Computed values

According to DFT-PBEsol, valentinite (Sb2O3) has a lattice parameter a of 4.904 Å, a cell length b of 12.26 Å, a c of 5.381 Å, a crystal density of 5.984 g/cm3, an average nearest-neighbor distance of 2.021 Å and a shortest Sb–X distance (X in the first shell) of 2.010 Å. As measured, it has a = 4.891, b = 12.43, c = 5.406 Å (beta, orthorhombic valentinite, 20 K, powder neutron diffraction, on the paper's own axes) and a density of 5.67 g/cm³ (valentinite, listed as specific gravity). At the DFT (r2SCAN) level, tetragonal Ta5VPt2 (P-4m2, No. 115) shows a lattice parameter a of 5.141 Å, a c of 5.081 Å, a crystal density of 16.65 g/cm3 and an average nearest-neighbor distance of 2.628 Å. At the hybrid DFT (HSE06) level, trigonal In2TiF6 (P-3m1, No. 164) (uniaxial [1-100] strain of +0.8%) shows a lattice parameter a of 6.023 Å, a c of 4.884 Å, a crystal density of 4.269 g/cm3, an average nearest-neighbor distance of 2.074 Å, a shortest F–X distance (X in the first shell) of 1.875 Å and a longest F bond length in the first coordination shell of 1.876 Å. At the DFT (r2SCAN) level, Zr4PSe5 (C2/m) (+0.8% biaxial strain in the (001) plane) shows a lattice parameter a of 16.69 Å, a cell length b of 3.791 Å, a c of 7.598 Å, a crystal density of 5.593 g/cm3, an average nearest-neighbor distance of 2.655 Å and a shortest Se–X distance (X in the first shell) of 2.675 Å. At the DFT (r2SCAN) level, tetragonal V2CrCo9 (P4/mmm, No. 123) shows a lattice parameter a of 3.464 Å, a c of 10.40 Å, a crystal density of 9.106 g/cm3 and an average nearest-neighbor distance of 2.434 Å. According to DFT-PBEsol, rhombohedral LaAgSeTe (R-3m, No. 166) has a lattice parameter a of 4.739 Å, a c of 34.79 Å, a crystal density of 6.673 g/cm3 and an average nearest-neighbor distance of 2.866 Å. According to DFT (r2SCAN), monoclinic Bi2RuFeO6 (Cm, No. 8) has a lattice parameter a of 5.769 Å, a cell length b of 5.655 Å, a c of 8.082 Å, a crystal density of 8.453 g/cm3, an average nearest-neighbor distance of 2.019 Å and a β angle of the conventional unit cell of 91.57 °. At the DFT-PBEsol level, monoclinic CoPt2PdGe4 (Pm, No. 6) shows a lattice parameter a of 5.547 Å, a cell length b of 3.607 Å, a c of 6.070 Å, a crystal density of 11.57 g/cm3, an average nearest-neighbor distance of 2.427 Å and a β angle of the conventional unit cell of 90.19 °. According to DFT (r2SCAN), orthorhombic W3CrB4 (Imm2, No. 44) has a lattice parameter a of 3.077 Å, a cell length b of 3.090 Å, a c of 16.64 Å, a crystal density of 13.58 g/cm3, an average nearest-neighbor distance of 2.065 Å and a shortest W–X distance (X in the first shell) of 2.282 Å. According to r2SCAN+D3(BJ), MgBi2Te4 (R-3m) has a lattice parameter a of 4.343 Å, a c of 41.65 Å, a crystal density of 6.975 g/cm3 and an average nearest-neighbor distance of 3.012 Å. According to DFT-PBEsol, PdSe5 (C2/m) has a lattice parameter a of 7.232 Å, a cell length b of 3.705 Å, a c of 9.594 Å, a crystal density of 6.494 g/cm3, an average nearest-neighbor distance of 2.514 Å and a β angle of the conventional unit cell of 94.16 °. According to DFT (r2SCAN), orthorhombic CaCu2HfS4 (I222, No. 23) (at 3 GPa) has a lattice parameter a of 6.176 Å, a cell length b of 6.715 Å, a c of 7.497 Å, a crystal density of 5.062 g/cm3, an average nearest-neighbor distance of 2.333 Å and a mean bond length between the Hf site and its 4 nearest neighbours of 2.388 Å. According to DFT-PBEsol, orthorhombic YWO4 (Cmmm, No. 65) has a lattice parameter a of 6.793 Å, a cell length b of 6.916 Å, a c of 3.289 Å, a crystal density of 7.237 g/cm3 and an average nearest-neighbor distance of 1.999 Å. According to DFT-PBEsol, tetragonal FeCo2Rh (I-4m2, No. 119) has a lattice parameter a of 3.578 Å, a c of 7.178 Å, a crystal density of 9.996 g/cm3, an average nearest-neighbor distance of 2.530 Å and a shortest distance between rhodium and a neighbouring atom of 2.530 Å. According to HSE06+D3, orthorhombic C6H11AuCl2S3 (P2_12_12_1, No. 19) (uniaxial [001] strain of -1%) has a lattice parameter a of 8.421 Å, a cell length b of 9.185 Å, a c of 14.91 Å, a crystal density of 2.575 g/cm3, an average nearest-neighbor distance of 1.336 Å and a shortest H–X distance (X in the first shell) of 1.089 Å. Experimentally, C6H11AuCl2S3 (P212121) has a = 8.44, b = 9.092, c = 14.985 Å (173 K, diffraction, on the paper's own axes). At the r2SCAN+D3(BJ) level, NbW3S7Se (P3m1) shows a lattice parameter a of 3.224 Å, a c of 24.72 Å, a crystal density of 7.073 g/cm3, an average nearest-neighbor distance of 2.431 Å, a shortest S–X distance (X in the first shell) of 2.406 Å and a longest S bond length in the first coordination shell of 2.446 Å.